Simulation summary

DFT (PBEsol) run on tetragonal BaWO4 (space group I4_1/amd, #141) finished: calculated lowest direct band-gap energy E_dir = 4.483 eV
HSE06 hybrid DFT run on tetragonal Ba2SrNSb (space group P4/mmm, #123) finished: calculated lowest direct band-gap energy E_dir = 0.322 eV, hole effective mass (harmonic mean over directions) = 0.315 m0
HSE06 hybrid DFT run on orthorhombic Y2GeO5 (space group Cmc2_1, #36), same cell size and shape as Bi2GeO5 finished: calculated lowest direct band-gap energy E_dir = 4.445 eV
HSE06 hybrid DFT run on cubic GaAl3N4 (space group P-43m, #215), external pressure of 20 GPa finished: calculated lowest direct band-gap energy E_dir = 4.756 eV [experimental value: Al0.75Ga0.25N (alloy, wurtzite, P63mc): band gap = 5.25 eV (film, 300 K, deep-UV photoluminescence)]